Crystal & Space group & System & Functional & Computed largest gap near E$_{F}$ [eV] & Computed energy gap between occupied and unoccupied states [eV] & measured \\
\hline
WMoS$_{3}$Se & P3m1, no. 156 & neutral tungsten antisite on the molybdenum site, 24-atom cell & optB88-vdW & 0.879 & 0.879 & - \\
Zn2GaAl3O8 & Cm & neutral Zn vacancy (site 2 of 2), 28-atom cell & vdW-DF2 & 2.941 & 0.030 & - \\
ZnAl$_{2}$Se$_{4}$ & Ama2, no. 40 & selenium-site arsenic (next to 3 Al), 12.5% As & DFT-r2SCAN & 1.143 & 0.398 & undoped ZnAl2Se4 (I-4): band gap 3.52 eV (13 K, optical energy gap) \\
greenockite (CdS) & - & sulfur-site tellurium, 1 in 24 & DFT (LDA) & 0.841 & 0.841 & undoped CdS (P63mc): band gap 2.42 eV (bulk) \\